Simulation summary

CeFe3B2 in P6/mmm, #191 by PET-OMat-S (machine-learned potential) → lowest zone-center optical phonon frequency (negative if imaginary) 99.93 cm-1
Pt2Li in Fd-3m, #227 by HSE06 → computed VBM–CBM gap 0.00 eV
C4HN5 in P21/c, #14 by rVV10 → computed VBM–CBM gap 3.78 eV
Sr2ZrPt3Sb4 in P-4m2, #115, -2.4% (001) biaxial strain by LDA+SOC → electronic density of states near the Fermi level (within about 0.2 eV) 0.464 states/eV per atom, mean biaxial stress (tension positive) -2.374 GPa
Ba2CdWO6 in Fm-3m, #225, using the Ba2ZnWO6 cell parameters by SevenNet-l3i5 (machine-learned potential) → shear modulus (VRH average) 63.29 GPa, Young's modulus (Voigt–Reuss–Hill average) 169.7 GPa, elastic modulus C11 284.0 GPa, elastic modulus C12 123.9 GPa, elastic modulus C44 54.06 GPa, isotropic Poisson ratio (VRH) 0.341
Ba2PbBi2 in Cmc21 by r2SCAN → hole eff. mass (directional harmonic avg.) 0.247 m_e
Be2Zn2STe3 in Pmm2, #25, at 2 GPa by r2SCAN → hole eff. mass (directional harmonic avg.) 0.315 m_e, median optical transition energy 5.600 eV
SnAsTe3 in P21/m, #11 by HSE06 → computed VBM–CBM gap 0.00 eV
plutonium trifluoride in P63/mmc, #194, ε_[11-20] = +0.8%, uniaxial by HSE06 → magnetic moment per atom 1.25 μ_B/atom
Ti6Sc2N in P-3m1 by r2SCAN → computed VBM–CBM gap 0.00 eV
HfV2WO10 in P4, #75 by mBJ → median optical transition energy 5.973 eV
Ag4PbBi in F-43m, #216 by PBEsol → mean atomic volume 20.9 A^3/atom
MnFe3Co3Pt in P4mm, #99 by PBEsol (remark: not the ground state) → E_form 0.02 eV/atom
Pb7SnS8 in Fm-3m, #225 by MACE-MPA-0 (machine-learned potential) → K0 50 GPa
GdAgOSe in P4/nmm, #129, +4.5% (001) biaxial strain by PBEsol → mean atomic volume 18.5 A^3/atom
Ta4CrFe3 in P4/mmm, #123 by MS1 → electronic density of states near the Fermi level (within about 0.4 eV) 0.694 states/eV per atom, spin polarization ratio near the Fermi energy 48.68 %, maximum local spin moment 1.308 μB
MnPd5 in Amm2, #38 by PBEsol → electronic density of states near the Fermi level (within about 0.2 eV) 1.326 states/eV per atom, spin polarization ratio near the Fermi energy 12.31 %, maximum local spin moment 3.814 μB
Sc4Sb2AsP in P-3m1 by SevenNet-0 (machine-learned potential) → K0 76 GPa
2H-CuAlO2 in P63/mmc by HSE06 → unit-cell parameter a 2.855 Å, c-axis length 11.31 Å, volumetric mass density 5.099 g/cm3, mean NN distance 1.876 Å; vs experiment: a = 2.863, c = 11.314 Å; CuAlO2 (rhombohedral, R-3m): density 5.104 g/cm³ (X-ray)
tetragonal SrTiO3 in I4/mcm, -2% biaxial strain in the (001) plane by rigid-ion Morse (force field) (remark: doubtful) → mean atomic volume 11.8 A^3/atom; vs experiment: unstrained SrTiO3 (I4/mcm): volume 11.84 Å³/atom (diffraction)
Ga2Al4AsP5 in P3m1, #156 by PBEsol → hole eff. mass (directional harmonic avg.) 0.328 m_e, shear modulus (VRH average) 46.73 GPa, Young's modulus (Voigt–Reuss–Hill average) 118.2 GPa, elastic modulus C11 154.6 GPa, elastic modulus C12 52.46 GPa
BAl3P2As2 in Cmm2, #35 by PET-OMat-S (machine-learned potential) → mean atomic volume 19.6 A^3/atom
L12 PtNi3, +3.6% shear deformation between [110] and [001] by MVS → electronic density of states near the Fermi level (within about 0.2 eV) 1.419 states/eV per atom, average Fermi velocity 2.786 10⁵ m/s, spin polarization ratio near the Fermi energy -80.00 %, maximum local spin moment 0.838 μB
Sc2CrPd9 in P4/mmm, #123 by AM05 → electronic density of states near the Fermi level (within about 0.4 eV) 0.833 states/eV per atom, spin polarization ratio near the Fermi energy 25.90 %, maximum local spin moment 2.912 μB
HgIn4P4S in R3m, #160 by PBEsol → hole eff. mass (directional harmonic avg.) 0.111 m_e
CdHg2S2Se in R3m, #160 by vdW-DF-cx (remark: without LO-TO splitting) → highest optical phonon frequency at Γ 288 cm-1
Ta2Nb4FeIr in Pm, #6 by N12 → electronic density of states near the Fermi level (within about 0.2 eV) 0.689 states/eV per atom
Mo3Rh in Pm-3n, #223 by PBEsol → electronic density of states near the Fermi level (within about 0.2 eV) 1.317 states/eV per atom, shear modulus (VRH average) 105.7 GPa, Young's modulus (Voigt–Reuss–Hill average) 282.4 GPa, elastic modulus C11 520.1 GPa, elastic modulus C12 169.1 GPa, elastic modulus C44 74.38 GPa
C6H4BrNO3 in P21/c, #14, at 2 GPa by HSE06+D3 → unit-cell parameter a 6.758 Å, b 10.46 Å, c-axis length 9.547 Å, volumetric mass density 2.238 g/cm3, mean NN distance 1.215 Å, shortest C nearest-neighbour distance 1.074 Å
Zr5Au3 in P4/mmm, #123 by PBEsol → K0 135 GPa
TaRhCu4 in F-43m, #216 by SevenNet-l3i5 (machine-learned potential) → K0 213 GPa
NaLiSc2S4 in P3m1, #156, -4.5% (0001) biaxial strain by PET-OMAD-S (machine-learned potential) → mean atomic volume 17.5 A^3/atom